First-principles data

PBEsol predicts that ordered Mg₀.₅Zn₀.₅Se (R3̄m) (+1% uniaxial strain parallel to [0001]) (remark: without LO-TO splitting) has a top optical phonon of 284 cm⁻¹.
WC predicts that ordered Mg₀.₅Hg₀.₅Te₅ (C2/m) (remark: doubtful: it includes the strain energy of another functional's geometry) has an energy of formation of -0.03 eV per atom.
PBE predicts that a free-standing 2D crystal of ZnIn₂S₄ (uniaxial strain of +3% parallel to the shortest primitive vector, no Poisson relaxation) has an energy relative to the unstrained cell of 5.348 meV/atom and a uniaxial stress, positive in tension of 2.858 N/m.
LDA gives Al2O2Se (I4/mmm) a density of states within about 0.2 eV of the Fermi level of 0.134 states/eV per atom.
r2SCAN predicts that ordered Sn₀.₂₅Si₀.₇₅ (P4̄m2) has a shear modulus (Hill average) of 52.74 GPa, a Young's modulus (Hill average) of 129.2 GPa, an elastic constant C11 of 156.6 GPa, an elastic constant C12 of 26.31 GPa and an elastic constant C13 of 51.31 GPa.
LDA gives VSe (Fm-3m) (started as rocksalt) (remark: not the ground state) a net moment of 1.35 μB per atom.
r2SCAN+rVV10 predicts that Ba₃Mn₂O₈ (R3̄m) has a net moment of 0.31 μB per atom.
r2SCAN predicts that B32 LiCd (remark: without LO-TO splitting) has a top optical phonon of 330 cm⁻¹.
PBEsol predicts that Cs₂NaCuO₂ (C2/m) has a lowest optical phonon at the zone centre (negative if imaginary) of 51.98 cm⁻¹.
In the lab, Mg (A3, P63/mmc) shows a shear modulus of 17.3 GPa (298 K). In the lab, Mg (P63/mmc) shows a Young's modulus of 44.8 GPa (cast). r2SCAN gives Mg (Fm3̄m) a density of states within about 0.2 eV of the Fermi level of 0.441 states/eV per atom, a mean Fermi velocity of 11.31 10⁵ m/s, a shear modulus (Hill average) of 15.81 GPa, a Young's modulus (Hill average) of 41.88 GPa, an elastic constant C11 of 47.65 GPa and an elastic constant C12 of 35.77 GPa.
PBE gives Sr₂GaTaO₆ (I4/m) (remark: doubtful) a hole mass (harmonic mean over directions) of 1.557 m_e.
rev-vdW-DF2 predicts that HgRuP₂ (R3m) has a volume of 21.2 Å³ per atom.
When Li2Te (Fm-3m) is measured, the volume is 22.93 Å³/atom (diffraction). PBE predicts that antifluorite Li₂Te has a volume of 23.0 Å³ per atom.
As measured, NaMnAs (P4/nmm) has an ordered moment of 4.01 μB (for Mn, at 14 K, by neutron diffraction). revPBE predicts that NaMnAs (P4/nmm) has a largest spin moment on one atom of 3.570 μB.
PBE+D3(BJ) gives HgGaO₂ (P4mm) an energy of formation of -0.60 eV per atom.
r2SCAN+rVV10 predicts that FePd (Pm3̄m) (remark: not the ground state) has a computed band gap of 0.00 eV.
PBEsol predicts that Au₂BiScO₄ (P3̄m1) ((0001) plane strained biaxially by +0.75%) has an energy relative to the unstrained cell of 0.550 meV/atom and a mean in-plane stress, positive in tension of 0.871 GPa.
Measurements on BP (F-43m) find a shear modulus of 136 GPa and a Young's modulus of 324 GPa. PBE predicts that wurtzite BP has a shear modulus (Hill average) of 164.2 GPa, a Young's modulus (Hill average) of 367.9 GPa, an elastic constant C11 of 403.6 GPa, an elastic constant C12 of 55.09 GPa and an elastic constant C13 of 21.04 GPa.
MACE-MPA-0 (machine-learned potential) predicts that VPtSe₂Te₂ (P2/m) (remark: doubtful: it includes the strain energy of another functional's geometry) has an energy of formation of -0.38 eV per atom.
PBE predicts that In₃Ag₅O₄ (C2/m) has a density of 6.439 g/cm³, a mean distance to the nearest neighbour of 2.139 Å, a lattice constant a of 11.71 Å, a lattice constant b of 7.577 Å, a lattice constant c of 6.420 Å and a β of the conventional cell of 120.9 °.
PBEsol predicts that Ta₂Si₂CGe₃ (Cmm2) (under 12 GPa pressure) has a computed band gap of 0.00 eV.
PBE+D3(BJ) gives AuScF₄ (Cmmm) a mean electron mass of 0.75 electron masses.
WC gives Ga₃PSb₂ (I4̄m2) (remark: doubtful: the gap is so narrow that the bands may be crossed or inverted) a computed smallest direct gap of 0.081 eV.
PBE predicts that NaLiTaNbO₆ (C2) ((100) plane strained biaxially by +2%) has an energy relative to the unstrained cell of 4.219 meV/atom and a mean in-plane stress, positive in tension of 2.769 GPa.